DFT results

Ga2BN3 (space group R3) by PET-MAD-S 1.6 (machine-learned potential) (remark: without LO-TO splitting) => highest zone-center phonon frequency 949 cm⁻¹
TiN (titanium mononitride), at the lattice parameters of ZrN by RPBE (remark: without LO-TO splitting) => highest zone-center phonon frequency 224 cm⁻¹
AgCuAl<sub>6</sub> (space group P4/mmm) by EAM (force field) (remark: without LO-TO splitting) => highest zone-center phonon frequency 286 cm⁻¹
LaAgO<sub>2</sub> (space group R-3m), -2% strain applied along the [0001] axis by DFT (PBEsol) (remark: without LO-TO splitting) => highest zone-center phonon frequency 597 cm⁻¹
PtS<sub>2</sub> (platinum(IV) sulfide), 2D sheet, both in-plane lattice constants changed by +2.4% by DFT (PBE) (remark: without LO-TO splitting) => highest zone-center phonon frequency 316 cm⁻¹
InSbTe<sub>3</sub>, 2D sheet by DFT (PBEsol) (remark: without LO-TO splitting) => highest zone-center phonon frequency 171 cm⁻¹
tetragonal CsO2 (space group I4/mmm), -3.6% biaxial strain in the (001) plane by DFT (PBEsol) (remark: without LO-TO splitting) => highest zone-center phonon frequency 1187 cm⁻¹ [experimental value: unstrained CsO2 (I4/mmm): highest zone-centre phonon 1137 cm⁻¹ (300 K, Raman)]
TiNbAl<sub>6</sub> (space group Cmmm), -1.5% strain applied along the [100] axis by DFT (PBE) (remark: without LO-TO splitting) => highest zone-center phonon frequency 396 cm⁻¹
Se (selenium) (space group P3<sub>1</sub>21), -1.5% biaxial strain parallel to (0001) by PET-OMat-S+D3(BJ) (machine-learned potential) (remark: without LO-TO splitting) => highest zone-center phonon frequency 205 cm⁻¹ [experimental value: unstrained Se (trigonal, P3121): highest zone-centre phonon 233 cm⁻¹ (vibrational spectroscopy)]
InSb (indium(III) antimonide) by DFT (PBE) (remark: without LO-TO splitting) => highest zone-center phonon frequency 164 cm⁻¹ [experimental value: highest zone-centre phonon 180 cm⁻¹ (zinc blende, Raman spectroscopy)]
NiClI (space group R3m) by PET-OMat-S+D3(BJ) (machine-learned potential) (remark: without LO-TO splitting) => highest zone-center phonon frequency 238 cm⁻¹
ZnAl (space group R-3m), at the lattice parameters of CdAl by optB88-vdW (remark: without LO-TO splitting) => highest zone-center phonon frequency 114 cm⁻¹
TaW<sub>5</sub>Mo<sub>2</sub> (space group Pm) by EAM (force field) (remark: without LO-TO splitting) => highest zone-center phonon frequency 256 cm⁻¹
Al<sub>2</sub>PAs (space group R3m), (11-20) biaxial strain, ε<sub>∥</sub> = +2.25%, ε<sub>⊥</sub> = 0 by DFT (PBEsol) (remark: without LO-TO splitting) => highest zone-center phonon frequency 392 cm⁻¹
SiGe (space group Cm) by GFN1-xTB (tight binding) (remark: without LO-TO splitting) => highest zone-center phonon frequency 435 cm⁻¹ [experimental value: Si0.5Ge0.5 (diamond-type random alloy, Fd-3m): highest zone-centre phonon 490 cm⁻¹ (film, 300 K, Raman scattering)]
Cd<sub>2</sub>GaTaAs<sub>4</sub> (space group Pmm2) by rev-vdW-DF2 (remark: doubtful: the pseudopotential, basis or grid may have caused an error; without LO-TO splitting) => highest zone-center phonon frequency 249 cm⁻¹